Calculated properties

formula	space group	system	theory	remark	result	observed
tetragonal Al₄NPAs₂	I4̄	-	TASK	-	calculated minimum direct energy gap 1.831 eV	-
monoclinic potassium thallium indium fluoride KTlIn₂F₄	Pm	-	PET-MAD-S 1.6 (machine-learned potential)	doubtful: the cell and its end members may not have kept one structure	formation energy referenced to the Pm phases of KTl₃F₄ and KIn₃F₄ -8.771 meV per atom	-
tetragonal Sn₄C₃Ge	I4̄2m	-	PET-MAD-S 1.6 (machine-learned potential)	-	lowest optical phonon frequency at Γ (imaginary shown as negative) 92.80 1/cm	-
rhombohedral tantalum molybdenum nitride Ta₂MoN₃	R32	-	PET-MAD-S 1.6 (machine-learned potential)	-	polycrystalline transverse sound velocity 3.557 km/s; Debye temperature from elastic constants 535.6 K	-
orthorhombic Sb₂Te₅	Fdd2	-	DFT (PBEsol)	doubtful	mean clamped-ion dielectric constant 20.41; isotropically averaged refractive index n(λ → ∞) 4.518	-
cubic aluminum indium selenide Al₃InSe₄	Pm3̄m	-	DFT (PBEsol)	-	lattice parameter along the a axis 5.525 Å; D_calc 5.039 g/cm3; mean nearest-neighbour distance 2.762 Å; shortest Al–neighbor distance in the first coordination shell 2.762 Å; largest Al–ligand distance in the first coordination shell 2.762 Å	-
Cs2RhClBr5	I4mm	-	r2SCAN meta-GGA	-	E_f -1.3 eV/atom	-
orthorhombic CsNaLi₄AsP	Pmm2	-	HSE06 hybrid DFT	-	calculated minimum direct energy gap 0.922 eV	-
tetragonal lanthanum iridium aluminum boride LaIr₂Al₂B	P4/mmm	-	MACE-MPA-0 (machine-learned potential)	-	E_f -0.7 eV/atom	-
hexagonal cobalt silicide Co₃Si	P6₃/mmc	biaxial ε∥ = +3%, (101̄0) plane	GFN1-xTB (tight binding)	-	strain energy 19.09 meV per atom; avg. in-plane stress (+ = tension) 8.376 GPa	-
AuAlI4	I-4	-	DFT-LDA	-	volume per atom 35 Å3/atom	-
LuFeNO	P4/mmm	-	PET-OMat-S (machine-learned potential)	-	lowest optical phonon frequency at Γ (imaginary shown as negative) 126.5 1/cm	-
antifluorite dilithium telluride	-	-	PBEsol+D3(BJ)	-	volume per atom 21 Å3/atom	volume 22.93 Å³/atom (diffraction)
trigonal Zn₂STe	P3m1	+1% uniaxial deformation along [112̄0]	LMBJ	-	calculated minimum direct energy gap 1.681 eV	-
rhombohedral yttrium zirconium phosphide YZrP₂	R3̄m	-	HSE06 hybrid DFT	-	average DOS within approximately ±0.2 eV of the Fermi level 0.328 states/eV per atom; average vF 7.335 10⁵ m/s	-
zirconium tin carbide MAX phase	P6₃/mmc	-	AM05	-	average DOS within approximately ±0.2 eV of the Fermi level 0.393 states/eV per atom	-
tetragonal Zn₄SSe₃	P4̄m2	-	HSE06 hybrid DFT	-	calculated minimum direct energy gap 2.326 eV	-
SrPdAu4	F-43m	-	DFT (PBEsol)	-	isotropic Poisson ratio (VRH) 0.362; longitudinal sound speed in the polycrystalline material 3.458 km/s; polycrystalline transverse sound velocity 1.607 km/s; Debye temperature from elastic constants 200.3 K	-
hexagonal barium nickel gold arsenide Ba₂NiAuAs₂	P6̄m2	-	r2SCAN+rVV10	-	volume per atom 26 Å3/atom	-
Au2ZnSiTe4	I-4	-	r2SCAN+D3(BJ)	-	calculated Eg 0.2 eV	-
trigonal Zr₃S₄Te₂	P3̄m1	biaxial ε∥ = +0.5%, (0001) plane	r2SCAN+rVV10	-	volume per atom 26 Å3/atom	-
tetragonal lithium silver chloride LiAg₄Cl₅	I4/m	-	HSE06 hybrid DFT	-	me* 0.32 m_0	-
tetragonal intermetallic BaSr₂La	P4/mmm	-	MS1	-	calculated Eg 0.0 eV	-
tetragonal intermetallic RuIn₂	P4/mmm	-	vdW-DF3-opt1	-	E_f 0.0 eV/atom	-